DFT results

compound, space group, experiment, theory, V/N [Å3/atom]
intermetallic Mn4Co3Pt, Pmmm, -, r²SCAN, 12.4
HfRuSn, P-62m, -, r²SCAN, 18.4
intermetallic BaCa2Ga, P4/mmm, -, r²SCAN, 37.4
intermetallic VNiIrGa, I-4m2, -, r²SCAN, 12.9
YNi(SO4)(OH)3, Pnma, "volume 10.02 Å³/atom (293 K, diffraction)", r2SCAN+U, 10.0
Cs5AsSe4Cl2, Amm2, -, r2SCAN+rVV10, 41.2
neptunium selenide NpSe3, P2_1/m, -, r2SCAN+rVV10, 27.1
Cr3AlC, Pm-3m, -, r²SCAN, 12.3
intermetallic LaYCo2, Amm2, -, r²SCAN, 23.0
francium lithium aluminum phosphide Fr2LiAlP2, Ibam, -, r2SCAN+rVV10, 28.2
vanadium oxydifluoride, P2, -, r2SCAN+U, 12.6
intermetallic LaNi3PdGa, P2/m, -, r²SCAN, 15.5
potassium thallium neptunium sulfide K2Tl3NpS6, C2/m, -, r2SCAN+rVV10, 27.9
monazite samarium phosphate, -, volume 11.76 Å³/atom (diffraction), r²SCAN, 11.9
intermetallic Ba2CuZn3Sn4, P-4m2, -, r²SCAN, 25.0
Hf2Ni2Cu, Immm, -, r²SCAN, 15.1